HSE06+D3(BJ) run on InGa5N6 in P3m1, C substituting for N (site 2 of 6), doped with 16.7% carbon finished: calculated widest gap near the Fermi level = 0.465 eV, calculated gap between filled and empty levels = 0.000 eV
DFT (LDA) run on rock-salt SrTe, Hg substituting for Sr, substituted fraction x = 1/16 finished: calculated widest gap near the Fermi level = 0.987 eV, calculated gap between filled and empty levels = 0.661 eV; vs experiment: undoped SrTe (Fm-3m): smallest direct gap = 3.6 eV (optical spectroscopy)